Calculated properties

Calculations on EuAg4Sn (space group #216) with HSE06 yield a largest spin moment on one atom of 6.711 μB. With rVV10, we obtain for CsOsF6 (space group #166) (under uniaxial strain of +0.5% in the [1-100] direction) a largest spin moment on one atom of 2.191 μB. With HSE06, we obtain for CsVAs2O7 (space group #5) (ε_biax = +4.5% in the (010) plane, all other strains zero) a largest spin moment on one atom of 1.882 μB. With HSE06, we obtain for CrV2MoO6 (space group #146) (remark: doubtful) a largest spin moment on one atom of 2.658 μB. Measurements on LaFeO3 (orthorhombic perovskite, Pnma) find an ordered moment of 4.6 μB (for Fe). Calculations on LaFeO3 (space group #74) with HSE06 yield a largest spin moment on one atom of 4.187 μB. When NaUO3 (Pnma) is measured, the ordered moment is 0.2 μB (for U, roughly, at a low temperature, by neutron diffraction, on a powder). With LDA, we obtain for NaUO3 (space group #221) a largest spin moment on one atom of 0.925 μB. With PBEsol, we obtain for TiMnRuAl (space group #216) (magnetic configuration: parallel) a largest spin moment on one atom of 1.916 μB, a density of states within about 0.4 eV of the Fermi level of 0.835 states/eV per atom and a spin polarisation near the Fermi level of -76.99 %. With PBEsol+SOC, we obtain for MnPtS4 (space group #12) a largest spin moment on one atom of 2.930 μB and a largest orbital moment on one atom, in size of 0.008 μB. Calculations on UCuAs2 (space group #129) (ε_biax = +1.5% in the (001) plane, all other strains zero) with r²SCAN (remark: doubtful: differences from other cells or methods may come from unequal k-meshes, smearings or other settings) yield a largest spin moment on one atom of 2.275 μB. With HSE06+D3(BJ), we obtain for MnCoO4 (space group P21) a largest spin moment on one atom of 2.865 μB. Calculations on Mn6ZnSiN2 (space group #123) with HSE06 yield a largest spin moment on one atom of 3.567 μB. Calculations on Na2SrMnP2O8 (space group #164) (using the Na2BaMnP2O8 cell parameters) with revTPSS yield a largest spin moment on one atom of 4.500 μB. Calculations on MgCrF5 (space group #15) (++−− spin pattern) with MGGAC yield a largest spin moment on one atom of 2.841 μB. Calculations on RuVO3 (space group R-3) with PBEsol yield a largest spin moment on one atom of 1.128 μB. With HSE06, we obtain for FeAlO4 (space group #14) (using the RuAlO4 cell parameters) a largest spin moment on one atom of 3.008 μB. With LDA, we obtain for C4H10Br2CuN10 (space group P-1) (at 8 GPa) a largest spin moment on one atom of 0.480 μB. With LDA, we obtain for IrTl2BiO8 (space group Cmmm) (remark: doubtful: the smearing may have much effect on the result) a largest spin moment on one atom of 0.002 μB. Measurements on U2PN2 (P-3m1) find an ordered moment of 1.7 μB (for U, 4 K, neutron diffraction). Calculations on U2PN2 (space group #139) with HSE06 (remark: doubtful: differences from other cells or methods may come from unequal k-meshes, smearings or other settings) yield a largest spin moment on one atom of 1.195 μB. Calculations on Na3CrH6 (space group #12) (ε_biax = -1.5% in the (001) plane, all other strains zero) with LDA yield a largest spin moment on one atom of 2.861 μB. With TASK, we obtain for GdCuOSe (space group #129) a largest spin moment on one atom of 6.747 μB. With HSE03, we obtain for CmO2 (space group #225) a largest spin moment on one atom of 6.081 μB. With HSE06, we obtain for BaCrS2 (space group P4/nmm) (spins up-up-down-down) a largest spin moment on one atom of 3.480 μB. Calculations on MnGeO2 (space group #36) (+2% equibiaxial strain in (010)) with SCAN+rVV10 yield a largest spin moment on one atom of 4.393 μB. Calculations on CrGaSe3 (space group #11) (in the ferromagnetic phase) with HSE06 yield a largest spin moment on one atom of 3.170 μB.